TaSn2 (I4/mcm, no. 140), Ga replacing Sn, 1 in every 16 substituted by PBEsol → D(E) averaged from about 0.4 eV below to about 0.4 eV above EF 0.532 states/eV per atom
Sn2TiO4 (P42/mbc), Se substituting for Sn, 1 in 8 by SCAN+rVV10 → calculated maximum bandgap in the neighbourhood of the Fermi energy 1.030 eV, calculated HOMO-LUMO energy gap ΔEHL 1.030 eV; vs experiment: undoped Sn2TiO4 (P42/mbc): band gap 1.5 eV (powder, surface photovoltage spectroscopy)
HfPtNiIn, (110) film, about 9 Å thick, with Sn for the outermost In by rMS-RPBEl → D(E) averaged from about 0.2 eV below to about 0.2 eV above EF 0.645 states/eV per atom
SnHgS2 (P-3m1, no. 164), (11-20) facet, d_slab = 9.1 Å by rev-vdW-DF2 → calculated lowest direct band-gap energy E_dir 0.446 eV